- Ru7Co [Fm-3m]: PET-OMat-S (machine-learned potential) average volume per atom 13 Å^3/atom
- Nb₂WGe₂ [P4/mbm]: SOGGA D(E) averaged from about 0.2 eV below to about 0.2 eV above EF 0.592 states/eV per atom
- NbTiCo₁₀ [R-3]: SevenNet-l3i5 (machine-learned potential) average volume per atom 12 Å^3/atom
- Mo₂VSi₂ [P4/mbm]: PET-OMAD-S (machine-learned potential) lowest zone-centre optic mode frequency (negative when imaginary) -93.85 cm-1
- Zr4CuZnGa2 [R-3m]: vdW-DF3-opt1 D(E) averaged from about 0.2 eV below to about 0.2 eV above EF 0.771 states/eV per atom
- RbHgNO₃Cl₂ [P6₃/mmc]: SevenNet-l3i5 (machine-learned potential) (remark: without LO-TO splitting) highest Γ-point phonon frequency 1288 cm-1
- ReNiSn [F-43m]: r²SCAN lattice parameter along the a axis 5.904 Å, density ρ 11.73 g/cm³, mean nearest-neighbour distance 2.557 Å
- Mo₃P₂ [P4/mbm]: r²SCAN theoretical energy gap 0.0 eV
- 2H-LiTaS₂, -1.5% [1-100] uniaxial strain, lateral dimensions fixed: rSCAN theoretical minimum direct band gap 1.756 eV
- W₄CuAgGa₂ [Pm], -1.5% biaxial strain parallel to (001): HSE theoretical energy gap 0.0 eV
- CdSnO3 [R3c], R3 order with 100% unlike pairs: HSE theoretical energy gap 2.5 eV; vs measured: CdSnO3 (Pnma): band gap 3.0 eV (powder)
- NiPt3S4 [Fmmm]: r²SCAN (remark: doubtful: the gap is so narrow that the bands may be crossed or inverted) theoretical minimum direct band gap 0.033 eV
- Pb4H6Cl10Si4 [P-1]: rVV10 (remark: without LO-TO splitting) highest Γ-point phonon frequency 1689 cm-1
- Rb4NaInLi2Te4 [I-42m]: PET-OMat-S (machine-learned potential) lowest zone-centre optic mode frequency (negative when imaginary) 27.68 cm-1
- Ba2NiPtRu2Ge4 [P-4m2]: r²SCAN average volume per atom 21 Å^3/atom
- Pb7SiC4 [P3m1]: SCAN D(E) averaged from about 0.4 eV below to about 0.4 eV above EF 0.299 states/eV per atom
- MnMoP₂ [P6₃/mmc]: HSE magnetic moment per atom 0.8 μB/atom
- ZrNb₂VN₄ [P2/m], ferromagnetic (010) sheets with alternating magnetization: r²SCAN theoretical energy gap 0.0 eV
- TiNbCo₂Cu [Ama2]: HISS theoretical energy gap 0.0 eV
- SrMg₂P₂O₈ [P-3]: AM05 average volume per atom 14 Å^3/atom
- Ta4Te7S [Pm], +3% biaxial strain in the (001) plane: TASK theoretical energy gap 0.0 eV
- HoSCl [Pmmn], under uniaxial strain of +1.5% in the [001] direction: SevenNet-0+D3(BJ) (machine-learned potential) average volume per atom 26 Å^3/atom
- Al₂B₅N₄P₃ [R3m]: r²SCAN+rVV10 D(E) averaged from about 0.4 eV below to about 0.4 eV above EF 0.102 states/eV per atom
- Y5LiIn4 [P4/mmm]: WC D(E) averaged from about 0.2 eV below to about 0.2 eV above EF 0.741 states/eV per atom
- Mg₂InSbO₆ [R3], under uniaxial strain of -2% in the [0001] direction: HSE average volume per atom 11 Å^3/atom
- RhPdIn2 [Fm-3m]: r²SCAN E_form -0.5 eV atom⁻¹
- La₃YLu₂O₉ [P3m1], -2% biaxial strain parallel to (10-10): r²SCAN electron band mass 1.92 m_e
- Ni₂Se [Cmcm], under uniaxial strain of -1% in the [001] direction: r²SCAN+rVV10 first-shell Ni bond distance (max.) 2.513 Å, mean strain normal to the load axis 0.333 %
- Zn₂SnTe₃ [P-3m1]: MACE-MPA-0 (machine-learned potential) arithmetic mean of the Voigt and Reuss shear moduli 17.93 GPa, Hill-averaged Young's modulus 47.51 GPa, single-crystal elastic constant C11 66.05 GPa, single-crystal elastic constant C12 35.38 GPa, single-crystal elastic constant C13 32.90 GPa, single-crystal elastic constant C33 72.96 GPa
- C₁₄H₁₂CoN₂O₁₀ [P-1]: r²SCAN+rVV10 first-shell Co bond distance (max.) 2.101 Å
- CuAu-ordered CuInS2 [P-4m2], -1% uniaxial strain along [110]: HSE absorption edge at α = 10 μm⁻¹ 2.904 eV, 589 nm reflectivity 20.00 %, 589 nm refractive index 2.606, imaginary part of the refractive index at 589 nm 0.165, 193 nm refractive index 2.427, imaginary part of the refractive index at 193 nm 1.406; vs measured: unstrained CuInS2 (chalcopyrite, I-42d): refractive index 2.6
- TaPd₅Si [P4/mmm]: PET-OMat-S (machine-learned potential) E_form -0.6 eV atom⁻¹